DFT results

HISS predicts that the (010) surface plane of Cd2SnO4 (space group #55) (9.9 Å film) has an IP of 7.21 eV.

r2SCAN gives the (010) surface plane of CsVSSe2 (space group #2) (19.7 Å film) a largest local magnetic moment (spin contribution) of 1.446 μB.

PBEsol predicts that τ-MnAl has a cell volume per atom of 12.7 Å3/atom.

BEEF-vdW predicts that neutral interstitial H in Pd3Al (space group #127) (32-atom cell, Al-rich) (remark: doubtful) has a defect formation enthalpy ΔHf of 0.05 eV.

optB88-vdW gives BaZrIr (space group #129) a density of states N(E) averaged over approximately EF ± 0.2 eV of 0.941 states/eV per atom.

HSE06 gives a thin (0001)-oriented layer of RuIr2Co2 (about 10 Å thick (on the ordered crystal's own axes), with Rh for the outermost Ir) a magnetization M of 1.36 Bohr magnetons per atom.

r2SCAN predicts that the (110) surface plane of Ti3MoRu2 (space group #123) (8.7 Å film) has a surface energy of 2.67 J m⁻².

EV93 gives the neutral Se vacancy in a sheet of In2SeS (32-atom cell) (remark: doubtful) an E_vac − E_CBM of 3.98 eV.

LDA predicts that the (100) surface plane of K2HgSnSe4 (space group #121) (12.0 Å film) has a calculated VBM–CBM gap of 1.60 eV. As measured, bulk K2HgSnSe4 (tetragonal) has a band gap of 2.01 eV.

r2SCAN predicts that the neutral Sb vacancy (next to 2 Al and 2 In) in In3Al2Sb5 (space group #119) (30-atom cell) (remark: doubtful: the moment doesn't fit the electron count, so bands are partly filled on this k-mesh) has a total magnetic moment per cell of 0.687 μB and a largest local magnetic moment (spin contribution) of 0.084 μB.

PBEsol predicts that a Hg dopant on an In site (site 1 of 2) in PtPd12In3 (space group #123) (1 in 6) has a ΔE_sub of 1.22 eV.

PBEsol gives a sheet of CoSb2O3Br2 (remark: not the ground state) an E_vac − E_CBM of 4.38 eV.

LDA gives TiNiCuZn (space group #216) a density of states N(E) averaged over approximately EF ± 0.4 eV of 0.728 states/eV per atom.

LDA gives neutral interstitial B in Zr3InC (space group #221) (40-atom cell) a density of states N(E) averaged over approximately EF ± 0.4 eV of 0.529 states/eV per atom.

r²SCAN+rVV10 predicts that As substituting for Se (site 2 of 2) in W3Se2Te4 (space group P3m1) (1 in 8) has a ΔE_sub of 1.37 eV.

r2SCAN gives Ni2Mo3O8 (space group P63mc) (remark: doubtful) a calculated maximum gap around the Fermi energy of 1.210 eV. Experiment gives it a band gap of 1.7 eV (polar hexagonal A2Mo3O8 (kamiokite type), single crystal, optical transmittance).